LDA predicts that manganese aluminum boride MAB phase (+2% uniaxial strain along [100], other dimensions held) has a density of states within about 0.2 eV of the Fermi level of 0.658 states/eV per atom, a spin polarisation near the Fermi level of 20.74 % and a largest spin moment on one atom of 0.337 μB. Measurements on unstrained Mn2AlB2 (Cmmm) find an ordered moment of 0.71 μB (for Mn, 1.6 K, neutron powder diffraction).